Computed values

Calculations on NiVF6 (nickel vanadium fluoride) in No. 148 with DFT-PBEsol (remark: not the ground state) yield an elastic tensor component C13 of 24.17 GPa, an elastic tensor component C33 of 97.38 GPa, an elastic tensor component C44 of 48.26 GPa, a largest atomic spin magnetic moment of 1.643 Bohr magnetons, a Hill-averaged Poisson ratio of 0.067 and an isotropic aggregate VP of 4.313 km s⁻¹.
Calculations on ordered Zr2PSe1.5S0.5 in No. 6 with DFT (LDA) (remark: doubtful: it includes the strain energy of another functional's geometry) yield an enthalpy of formation of -1.45 eV per atom.
Calculations on ordered In0.5Al0.5As0.5Sb0.5 in No. 25 with SevenNet-0 (machine-learned potential) yield a V/N of 29.6 Å³/atom.
Calculations on auric fluoride in No. 182 with MACE-MPA-0 (machine-learned potential) yield a V/N of 15.7 Å³/atom.
With DFT-r2SCAN, we obtain for intermetallic Rh2Sn3Pb in No. 42 a density ρ of 10.47 g/cm^3, an average nearest-neighbor distance of 2.806 Å, a cell parameter a of 5.778 Å, a b-axis lattice constant of 9.279 Å, a lattice parameter c of 9.100 Å and a mean Pb-site bond distance (CN = 15) of 3.274 Å.
Calculations on Lu2ZrP3 (lutetium zirconium phosphide) in No. 139 with PET-OMat-S (machine-learned potential) yield a V/N of 20.1 Å³/atom.
Calculations on Mg2CdZn3S6 (magnesium cadmium zinc sulfide) in No. 156 with r2SCAN+D4 (remark: doubtful: it includes the strain energy of another functional's geometry) yield an enthalpy of formation of -1.20 eV per atom.
Calculations on CsGeO6I in No. 149 with PBE0 yield a V/N of 16.7 Å³/atom.
With DFT-HSE06, we obtain for Ta2Se5 in Cmmm a calculated band gap of 0.00 eV.
Calculations on Zr3Ru2NbN6 (zirconium ruthenium niobium nitride) in No. 156 with DFT-PBEsol yield a N(E) within ~0.4 eV of EF of 0.260 states/eV per atom, an isotropic shear modulus μ (Hill approximation) of 158.6 GPa, a Hill Young's modulus EH of 403.9 GPa, an elastic tensor component C11 of 546.3 GPa, an elastic tensor component C12 of 200.6 GPa and an elastic tensor component C13 of 211.9 GPa.
With DFT-PBEsol, we obtain for ordered PtI0.5Br1.5 in No. 1 an enthalpy of formation of -0.34 eV per atom.
With vdW-DF3-opt2, we obtain for HfMoSn2S8 (hafnium molybdenum tin sulfide) in No. 12 (at 2 GPa) a V/N of 21.5 Å³/atom.
Calculations on Pt in Fm-3m with GW (G₀W₀@PBEsol) yield a N(E) within ~0.2 eV of EF of 1.777 states/eV per atom and a mean magnitude of the group velocity on the Fermi surface of 4.368 10⁵ m/s.
With PET-MAD-S 1.6 (machine-learned potential), we obtain for intermetallic Ba6Sr2MgCa3 in No. 44 (+0.75% uniaxial strain along [100]) (remark: without LO-TO splitting) a highest phonon wavenumber at q = 0 (without LO–TO splitting) of 125 cm⁻¹.
Calculations on SnSi13 (tin silicide) in No. 160 with DFT-HSE06 (remark: doubtful: it includes the strain energy of another functional's geometry) yield an enthalpy of formation of 0.06 eV per atom.
With DFT-r2SCAN, we obtain for Zr2AlSb3 (zirconium aluminum antimonide) in No. 115 an enthalpy of formation of -0.65 eV per atom.
With DFT-r2SCAN, we obtain for intermetallic Ru3Al in No. 225 a N(E) within ~0.2 eV of EF of 0.870 states/eV per atom, a mean magnitude of the group velocity on the Fermi surface of 2.614 10⁵ m/s, a DOS spin polarization near EF of 49.04 % and a largest atomic spin magnetic moment of 1.667 Bohr magnetons.
Calculations on β-zirconium(IV) molybdate (-1.5% uniaxial strain along [001]) with LC-ωPBE yield a calculated Eg (direct) of 9.970 eV.
Calculations on ScInAl2N4 in P-4m2 (+2.4% biaxial strain in the (100) plane) with DFT-HSE06 yield a calculated band gap of 2.70 eV.
With MACE-MPA-0 (machine-learned potential), we obtain for Cd2HgSeTe2 in No. 8 (remark: without LO-TO splitting) a highest phonon wavenumber at q = 0 (without LO–TO splitting) of 157 cm⁻¹.
Calculations on intermetallic HfTiNbZn in No. 99 with DFT-HSE06 (remark: without LO-TO splitting) yield a highest phonon wavenumber at q = 0 (without LO–TO splitting) of 238 cm⁻¹.
Calculations on MgZn2O3 (magnesium zinc oxide) in No. 71 with WC yield an enthalpy of formation of -1.99 eV per atom.
Calculations on FeGa2Te4 (iron gallium telluride) in No. 111 (-3.6% uniaxial strain along [001], other dimensions held) with DFT-r2SCAN (remark: not the ground state) yield a lowest q = 0 optical phonon frequency ν_opt (minus sign if imaginary) of 54.67 cm⁻¹.
With HSE12, we obtain for L12 Ni3Sn in No. 221 (-1.5% biaxial strain in the (001) plane) (remark: without LO-TO splitting) a highest phonon wavenumber at q = 0 (without LO–TO splitting) of 271 cm⁻¹.
Calculations on In3AlS6 in Cm (at 2 GPa) with mTASK yield a calculated band gap of 1.45 eV.
Calculations on intermetallic Mn2FeZn in No. 123 with MACE-MPA-0 (machine-learned potential) yield a lowest q = 0 optical phonon frequency ν_opt (minus sign if imaginary) of 86.08 cm⁻¹.
Calculations on CsSrCO3F in No. 187 with DFT-r2SCAN yield a calculated Eg (direct) of 4.894 eV.
With DFT-PBEsol, we obtain for ordered Ba0.8Ca0.2Se in No. 166 a lowest q = 0 optical phonon frequency ν_opt (minus sign if imaginary) of 41.58 cm⁻¹, an average ε∞ of 5.634, a long-wavelength index of refraction (isotropic average) of 2.374 and a linear birefringence (e-ray index minus o-ray index) of 0.011.
With PBEsol+D3, we obtain for K4CdAs2 in R-3m an enthalpy of formation of -0.38 eV per atom.
With DFT-PBEsol, we obtain for HfS in I41md a density ρ of 10.51 g/cm^3, an average nearest-neighbor distance of 2.574 Å, a cell parameter a of 3.367 Å, a lattice parameter c of 11.73 Å and a mean Hf-site bond distance (CN = 6) of 2.576 Å.
Calculations on Ru2GaP (ruthenium gallium phosphide) in No. 123 with DFT-HSE06 yield a calculated band gap of 0.00 eV.
With r2SCAN+rVV10+SOC, we obtain for 2H-molybdenum(IV) telluride in No. 194 a V/N of 25.7 Å³/atom. Experiment gives it a volume of 24.96 Å³/atom (diffraction).